Calculated properties

Calculations on orthorhombic Mg4 S1 Se2 Te1 [#25] (pressure: 2 GPa) with r²SCAN yield an a of 4.192 Å, a b lattice parameter of 8.442 Å, a unit-cell parameter c of 5.847 Å, a mass density of 3.329 g/cm³ and a nearest-neighbor distance averaged over all atoms of 2.512 Å. With HSE, we obtain for monoclinic beryllium diphosphide [#14] an a of 8.174 Å, a b lattice parameter of 6.855 Å, a unit-cell parameter c of 7.049 Å, a mass density of 2.444 g/cm³, a nearest-neighbor distance averaged over all atoms of 2.142 Å and a conventional unit-cell parameter β of 102.5 °. In the lab, BeP2 (phase not stated) shows a density of 2.49 g/cm³. Calculations on CoI3 [C2/m] (+0.8% uniaxial strain along [010]) with r2SCAN+rVV10 yield an a of 6.639 Å, a b lattice parameter of 11.60 Å, a unit-cell parameter c of 6.795 Å, a mass density of 5.850 g/cm³, a nearest-neighbor distance averaged over all atoms of 2.594 Å and a minimum distance from I to its nearest neighbors of 2.590 Å. Calculations on TaCo6Cu [P4/mmm] (+2% uniaxial strain along [001]) with GGA-PBEsol yield an a of 3.553 Å, a unit-cell parameter c of 7.207 Å, a mass density of 10.91 g/cm³, a nearest-neighbor distance averaged over all atoms of 2.485 Å, a minimum distance from Ta to its nearest neighbors of 2.512 Å and a longest Ta bond length in the first coordination shell of 2.586 Å. Calculations on orthorhombic Ag1 Al5 Mo1 Nb1 [#25] with r²SCAN yield an a of 3.725 Å, a b lattice parameter of 3.810 Å, a unit-cell parameter c of 8.813 Å, a mass density of 5.731 g/cm³ and a nearest-neighbor distance averaged over all atoms of 2.669 Å. With r2SCAN+D3(BJ), we obtain for C4H4TlI3N2 [P-1] (at 4 GPa) an a of 6.759 Å, a b lattice parameter of 8.785 Å, a unit-cell parameter c of 8.960 Å, a mass density of 4.819 g/cm³, a nearest-neighbor distance averaged over all atoms of 1.566 Å and a minimum distance from N to its nearest neighbors of 1.323 Å. With r²SCAN, we obtain for NiBiNO [P4/nmm] (at 12 GPa) an a of 3.672 Å, a unit-cell parameter c of 7.301 Å, a mass density of 10.04 g/cm³ and a nearest-neighbor distance averaged over all atoms of 2.099 Å. With GGA-PBEsol, we obtain for Rh2Co3 [Fmmm] (at 5 GPa) an a of 2.639 Å, a b lattice parameter of 4.311 Å, a unit-cell parameter c of 20.91 Å, a mass density of 10.68 g/cm³ and a nearest-neighbor distance averaged over all atoms of 2.412 Å. Calculations on monoclinic Al1 As8 Ga4 In3 [#6] ((010)-plane biaxial strain: +1%) with r²SCAN yield an a of 6.857 Å, a b lattice parameter of 4.087 Å, a unit-cell parameter c of 14.39 Å, a mass density of 5.144 g/cm³, a nearest-neighbor distance averaged over all atoms of 2.498 Å and a minimum distance from In to its nearest neighbors of 2.594 Å. With r²SCAN, we obtain for tetragonal Sb4 Ta3 [#139] an a of 3.609 Å, a unit-cell parameter c of 22.39 Å, a mass density of 11.72 g/cm³ and a nearest-neighbor distance averaged over all atoms of 2.873 Å. Calculations on tetragonal Ga5 Ru1 U1 [#123] with GGA-PBEsol (remark: not the ground state) yield an a of 4.285 Å, a unit-cell parameter c of 6.667 Å, a mass density of 9.327 g/cm³, a nearest-neighbor distance averaged over all atoms of 2.639 Å, a minimum distance from U to its nearest neighbors of 2.936 Å and a longest U bond length in the first coordination shell of 3.334 Å. Experiment gives it c = 6.8 Å (HoGa5Co type). Calculations on rhombohedral Ag2 Te3 [#166] with r2SCAN+D3(BJ) yield an a of 4.166 Å, a unit-cell parameter c of 25.27 Å, a mass density of 7.851 g/cm³ and a nearest-neighbor distance averaged over all atoms of 2.865 Å. Calculations on tetragonal Br5 Cl1 Ge1 Rb2 [#107] ((001)-plane biaxial strain: +2.4%) with HSE yield an a of 7.707 Å, a unit-cell parameter c of 10.32 Å, a mass density of 3.676 g/cm³, a nearest-neighbor distance averaged over all atoms of 2.725 Å, a minimum distance from Ge to its nearest neighbors of 2.287 Å and a longest Ge bond length in the first coordination shell of 2.493 Å. With r2SCAN+rVV10, we obtain for rhombohedral In1 S2 Sb1 [#160] ((0001)-plane biaxial strain: -0.75%) an a of 3.871 Å, a unit-cell parameter c of 23.49 Å, a mass density of 4.913 g/cm³, a nearest-neighbor distance averaged over all atoms of 2.765 Å, a minimum distance from Sb to its nearest neighbors of 2.670 Å and a longest Sb bond length in the first coordination shell of 2.857 Å. With rVV10, we obtain for triclinic C<sub>18</sub>H<sub>10</sub>F<sub>3</sub>NO<sub>6</sub>S<sub>4</sub> [#2] (pressure: 3 GPa) an a of 7.660 Å, a b lattice parameter of 7.534 Å, a unit-cell parameter c of 16.03 Å, a mass density of 2.058 g/cm³, a nearest-neighbor distance averaged over all atoms of 1.277 Å and a minimum distance from O to its nearest neighbors of 1.223 Å. As measured, C18H10F3NO6S4 (P-1) has a = 7.893, b = 8.096, c = 16.569 Å (single crystal, 300 K, single-crystal X-ray diffraction, on the paper's own axes). With r²SCAN, we obtain for tetragonal Pt3 Rh1 Si4 Sr2 [#115] an a of 4.220 Å, a unit-cell parameter c of 10.12 Å, a mass density of 8.991 g/cm³ and a nearest-neighbor distance averaged over all atoms of 2.616 Å.